DFT results

Crystal	Space group	Case	Functional	Remark	Result	experiment
trigonal Ga₂NP	P3m1, no. 156	(112̄0)-oriented surface, film 3.6 angstroms in thickness	DFT-PBEsol	-	calculated minimum vertical band gap 2.264 eV	-
trigonal SnSSe	P3̄m1, no. 164	2D slab, 4 ML	PBE+D3(BJ)	-	cleaving energy 0.37 J m⁻²	-
Ta₃AlC₂ MAX phase	-	Zn on the Al site, 12.5% Zn-doped	DFT-PBE	-	average DOS within approximately ±0.4 eV of the Fermi level 0.220 states/eV per atom	-
tetragonal Ni₂B (dinickel boride)	I4/mcm, no. 140	(101)-oriented surface, film 8.1 angstroms in thickness	DFT-PBE	-	work function Φ 4.83 eV	-
triclinic Si₃C	P1̄, no. 2	B on the C site, 1 in every 8 substituted	DFT-PBE	-	average DOS within approximately ±0.4 eV of the Fermi level 0.103 states/eV per atom	-
RuSbAs	Pmn21	neutral Sb vacancy, under -1% of biaxial strain in the (010) plane (on the ordered crystal's own axes), 24-atom cell	DFT-PBE	-	average outward movement of the atoms coordinating the defect site 0.155 Å; largest displacement of a host atom 0.279 Å	-
monoclinic ScLuO₃	C2/m, no. 12	(001)-oriented surface, film 5.9 angstroms in thickness	PW91	-	electron affinity χ 2.30 eV	-
rhombohedral Ge₃Si₃N₈	R3, no. 146	neutral N vacancy (next to 1 Ge and 2 Si), 28-atom simulation cell, with respect to the elemental phases	DFT-r2SCAN	doubtful	energy of formation 4.49 eV	-
tetragonal RuRhCo₂	P4/mmm, no. 123	(110)-oriented surface, film 7.4 angstroms in thickness	MACE-MPA-0 (machine-learned potential)	-	E_surf 2.42 J m⁻²	-
monoclinic Fe₄Co	C2/c, no. 15	(001)-oriented surface, film 8.8 angstroms in thickness	revPBE	doubtful	average DOS within approximately ±0.2 eV of the Fermi level 1.809 states/eV per atom	-
tetragonal CoPdGeSi	P4mm, no. 99	-	DFT-PBE	-	ΔHf -0.28 eV atom⁻¹	-
1T-chromium ditelluride	-	-	LDA (VWN)	-	magnetization M 0.80 μB/atom	saturation moment per atom = 0.7 μB (magnetisation)